DFT results

| crystal | symmetry | experiment | functional | remark | result |
|---|---|---|---|---|---|
| Pd3S4Br2 | C2/m | - | optB86b-vdW | - | mass per unit volume 5.21 g/cc; formation energy ΔE_cp relative to the most competing phases 31 meV atom⁻¹ |
| ZrVW | Imma | - | GGA-PBE | - | formation energy -0.09 eV atom⁻¹ |
| AgSbTe2 | R-3m | AgSbTe2 (P4/mmm): volume 27.91 Å³/atom (293 K, diffraction) | r2SCAN+rVV10 | - | average volume per atom 27.8 A^3/atom |
| Rb2HgO2 | I4/mmm | - | HSE | - | calculated smallest direct band-gap energy E_g,dir 3.70 eV |
| Ba3Lu4O9 | R32 | - | GGA-PBE | - | formation energy -3.16 eV atom⁻¹ |
| K3Ni2F8 | Amm2 | - | r2SCAN+U | the magnetic order is undecided | net magnetization 0.00 Bohr magnetons per atom |
| bixbyite-type Zr2ON2 | Ibca | - | r2SCANh | - | net magnetization 0.00 Bohr magnetons per atom |
| manganese(II) chloride | I-42d | - | r2SCAN+U+rVV10 fit to orders, mean field | - | mean-field Néel temperature T_N from energy mapping 195 K |
| MgHfOsSn | F-43m | - | HSE | - | calculated smallest direct band-gap energy E_g,dir 0.99 eV |
| lithium aluminum nitride | Ibam | - | r²SCAN | - | net magnetization 0.00 Bohr magnetons per atom |
| CaLaCuS3 | Pmmn | - | HSE | - | calculated band gap E_g 0.82 eV |
| Tl2MoSiF6 | Fm-3m | - | r2SCAN+U | - | average volume per atom 18.2 A^3/atom |